perturbation theory (r2SCAN) predicts that TlAgCd2Te4 (space group Pmn2_1, No. 31) (temperature: 300, bands: hse06, carriers: electrons, doping: 19) has a clamped-ion permittivity ε∞ used for AMSET transport calculations of 10.4.
DFT-PBEsol predicts that Li2ZnGeSe4 (space group I-4) has a formation enthalpy of -0.8 eV atom⁻¹.
DFT-r2SCAN gives Be2Al2O5 (space group C222_1, No. 20) a mass density of 3.53 g/cm³ and an atomisation energy per atom of 6.25 eV atom⁻¹.
Boltzmann equation in r2SCAN gives K2CuAl3Te6 (space group C2/c, No. 15) (temperature: 300) a mean κ_lat at room temperature obtained by solving the phonon Boltzmann equation with r2SCAN force constants of 0.34 W/(m K), a lattice contribution to the thermal conductivity along the least conducting axis at room temperature, calculated by solving the BTE with the r²SCAN functional of 0.21 W/(m K), a lattice thermal conductivity anisotropy ratio κ_max/κ_min at room temperature (BTE, r2SCAN) of 2.07, a mean fractional phonon linewidth ⟨Γ/ω⟩ at room temperature from r²SCAN of 7.2 % and an off-diagonal share of κ_lat at room temperature with the r2SCAN meta-GGA of 54 %.
r2SCANh predicts that ordered BaHg3Zr0.5Ti3.5O12 (space group R3, No. 146) has a volume per atom of 12 Å^3/atom.
DFT-r2SCAN predicts that Cu2MnIn (space group Fm-3m) has an orientationally averaged coefficient of linear thermal expansion αL at room temperature from fully quasiharmonic r²SCAN calculations of 21.1 ppm/K and a proportion of the positive part of the thermal expansion coefficient α at room temperature cancelled by phonons with Grüneisen parameter γ < 0, from the r2SCAN functional of 0.00 %.
anisotropic Eliashberg theory in r2SCAN gives PrZn2 (space group Imma) a superconducting transition temperature from anisotropic Eliashberg theory with the r2SCAN functional of 4.7 K.
a model fitted to full electron-phonon transport (PBEsol, on bands fitted to HSE06's) predicts that LiAlC (space group F-43m, No. 216) (carriers: electrons) has an n-type PF_max of 59 μW/(cm K²).
r2SCANh predicts that Y2Te3 (space group Immm, No. 71) has a volume per atom of 36 Å^3/atom.
DFT-r2SCAN predicts that a (112) slab of YMoN2 (space group Pnma, No. 62) has a surface energy γ of 1.9 J m-2.
r2SCAN+rVV10 gives CrO2 (space group Pbcn, No. 60) a volume per atom of 9 Å^3/atom. When CrO2 (P42/mnm) is measured, the volume is 9.50 Å³/atom (diffraction).
DFT-r2SCAN predicts that ScGa3HO5 (space group C2/m, No. 12) has a Debye sound velocity of 2.87 km/s, a maximum speed of sound in any direction of 7.69 km/s, a lowest elastic wave velocity along any direction of 1.30 km/s, a polycrystalline acoustic impedance of 21.3 MRayl and an amorphous limit of the lattice thermal conductivity at room temperature from the Cahill model of 0.94 W/(m K).
DFT-r2SCAN gives Na2W2O7 (space group Ima2, No. 46) a formation enthalpy of -2.3 eV atom⁻¹. In experiments on Na2W2O7 (Cmce), the formation enthalpy is -574.8 kcal/mol (298 K).
r2SCAN+U predicts that Mg2Cr2VO2(PO4)3 (space group P1, No. 1) has a volume per atom of 10 Å^3/atom.
DFT-r2SCAN predicts that LiNb3O8 (space group P2_1/c, No. 14) has a κph,a (300 K, r2SCAN BTE) of 2.41 W/(m K), a phonon thermal conductivity along b at room temperature from r²SCAN Boltzmann transport calculations of 3.43 W/(m K), a lattice thermal conductivity along [001] at room temperature obtained by solving the BTE with r2SCAN force constants of 2.35 W/(m K), a thermal-conductivity-weighted median phonon mean free path at room temperature from r2SCAN BTE calculations of 23.4 nm, a direction-averaged phonon thermal conductivity of the isotopically pure crystal at room temperature from the Boltzmann transport equation with r2SCAN of 2.70 W/(m K) and a fractional four-phonon contribution to the inverse lifetime of heat-carrying phonons at room temperature from Boltzmann transport theory at the r2SCAN level of 6.7 %.
r2SCAN with independent particles and HSE06's gap, where absorption reaches 1 per μm gives GaAlTe3 (space group Cmc21) (gap: HSE06, wavelength: 589, thickness: 500) (remark: 1.05 eV above the gap) an E(α = 1 μm⁻¹) of 1.69 eV.